Computed values

BiScS3 (R3c, No. 161) was studied in r²SCAN+rVV10, where its crystallographic density Dx equals 4.91 g cm⁻³, its ΔE vs. competing phases equals 40 meV atom⁻¹ and its cohesion energy equals 4.47 eV atom⁻¹.
Within r2SCAN, the (100) facet of Ga3AlO6 (Cm, No. 8) is found to have a surface energy of 0.76 J/m^2.
Within HSE06, CaMo5O8 (P21/c, No. 14) is found to have a theoretical smallest direct band-gap energy Eg,dir of 0.75 eV and a crystallographic density Dx of 6.78 g cm⁻³.
Within LDA, α-NbPd3 is found to have a total magnetic moment per atom of 0.00 Bohr magnetons per atom.
The (112) facet of YRh2Sn (I4/mmm, No. 139) was studied in r2SCAN, where its surface energy equals 1.10 J/m^2.
Mg16Sn15GeO48 (R3, No. 146) was studied in r²SCANh, where its theoretical bandgap equals 4.52 eV.
Within r²SCANh, Sr16Ge15VO48 (Fm-3m, No. 225) is found to have a theoretical bandgap of 1.43 eV.
Li2TeCl6 (P-31m, No. 162) was studied in r²SCAN+rVV10, where its ΔEf equals -1.38 eV atom⁻¹.
Within r²SCAN+rVV10, face-centered cubic Mg is found to have a crystallographic density Dx of 1.78 g cm⁻³, a ΔE vs. competing phases of 19 meV atom⁻¹, a cohesion energy of 1.80 eV atom⁻¹ and a density of states at the Fermi level of 0.43 per eV per atom. Measurements on Mg (HCP, P63/mmc) find a density of 1.74 g/cm³ (298 K). Measurements on Mg (hcp, P63/mmc) find a cohesive energy of 1.52 eV per atom.
RbCdGeAs2 (P-1, No. 2) was studied in r²SCAN+rVV10, where its equilibrium crystal shape (ECS) elongation equals 1.37, its ECS flatness equals 1.2, its Wulff area ratio A_{hkl}/A_total for the dominant form equals 25 %, its average surface energy of the equilibrium crystal shape equals 0.47 J/m^2, its energy of formation of a 5 nm nanocrystal equals -0.295 eV atom⁻¹ and its particle sphericity from the Wulff construction equals 0.90.
Within r2SCAN, TaNb2W8 (C2/m, No. 12) is found to have a bulk modulus of 280 GPa.
Ba7Cu16ScO16 (I-42m, No. 121) was studied in r²SCANh, where its average volume per atom equals 15.8 Å3/atom.
Within the study of a defect (r²SCAN, against HSE06's band edges, with one trapped carrier's self-interaction removed), substitutional copper on the zinc site in Zn3BeS4 (R3m, No. 160) is found to have an E_f(defect) at EF = (EV + EC)/2 for the most favorable chemical potentials of -0.26 eV.
Within r2SCAN, the (20-21) facet of HoPtIn (P-62m, No. 189) is found to have a surface energy of 1.25 J/m^2.
The (100) facet of Hg2BeTe3 (Cmc21, No. 36) was studied in r²SCAN+rVV10, where its semi-local DFT electron affinity (EA) equals 4.26 eV and its semilocal IP equals 5.07 eV.
Within r²SCAN+rVV10, Cd3Zn2Se4S (Imm2, No. 44) is found to have a crystallographic density Dx of 5.38 g cm⁻³, a ΔE vs. competing phases of 26 meV atom⁻¹ and a cohesion energy of 2.89 eV atom⁻¹.
Cd3BeTe4 (P-43m) was studied in DD-RSH-CAM with spin-orbit coupling, where its theoretical bandgap equals 2.10 eV.
Within r2SCAN, Ni15Ti4O24 (P-3m1, No. 164) is found to have an average volume per atom of 10.0 Å3/atom.
BaMnO4 (Pnma, No. 62) was studied in r2SCAN, where its theoretical bandgap equals 0.00 eV.
RbLiS (P4/nmm, No. 129) was studied in r²SCAN+rVV10, where its minimum site-exchange energy of two unlike atoms equals 2.57 eV.
Pd4Te (Fdd2, No. 43) was studied in RPBE (remark: −2.00 eV on another face), where its O adsorption energy minus OOH adsorption energy (RPBE) equals -2.24 eV.
Within HSE06, corundum-type Mg4Nb2O9 is found to have a ΔEf of -2.84 eV atom⁻¹. Experimentally, it has a formation enthalpy of -4424 kJ/mol, or -3.057 eV/atom (powder, DSC heat of reaction of MgO with Nb2O5).
Within r2SCAN, melilite-type Ba2ZnGe2OS6 is found to have a ΔEf of -1.47 eV atom⁻¹.
Sc3Zr2 (C2/m) was studied in r2SCAN, where its crystallographic density Dx equals 4.36 g cm⁻³, its ΔE vs. competing phases equals 36 meV atom⁻¹, its cohesion energy equals 4.67 eV atom⁻¹ and its density of states at the Fermi level equals 0.82 per eV per atom.
Nb9Mn2Ge8 (Pnma, No. 62) was studied in r2SCAN, where its average volume per atom equals 16.4 Å3/atom. Experiment gives it a volume of 16.22 Å³/atom (diffraction).
Within r2SCAN, the (001) surface of TiTaC (C2/m) is found to have a surface energy of 2.36 J/m^2.
Within r²SCAN+rVV10 (on a learned potential's structures, which DFT didn't relax again where its forces were small, with any size correction from that potential's own relaxations), LiPbI3 (P21/m, No. 11) (remark: here with no correction for the supercell's size) is found to have an I vacancy migration barrier along the lowest-energy path of 0.191 eV.
Gd3Ni6Al2 (Im-3m, No. 229) was studied in r2SCAN, where its bulk modulus equals 105 GPa.
Within r2SCAN, Zn8PdSc15O32 (C2/m, No. 12) is found to have a bulk modulus of 165 GPa.
NaCl-type SrS was studied in r²SCAN+rVV10, where its average volume per atom equals 27.2 Å3/atom. When SrS (Fm-3m) is measured, the volume is 27.27 Å³/atom (diffraction).
Within r2SCAN, Hf2Ag (I4/mmm, No. 139) is found to have a crystallographic density Dx of 12.58 g cm⁻³, a ΔE vs. competing phases of -32 meV atom⁻¹, a cohesion energy of 5.30 eV atom⁻¹ and a density of states at the Fermi level of 0.37 per eV per atom.
The (10-1) facet of Na2Hf3Te6 (C2/m, No. 12) was studied in r²SCAN+rVV10, where its surface energy equals 0.39 J/m^2.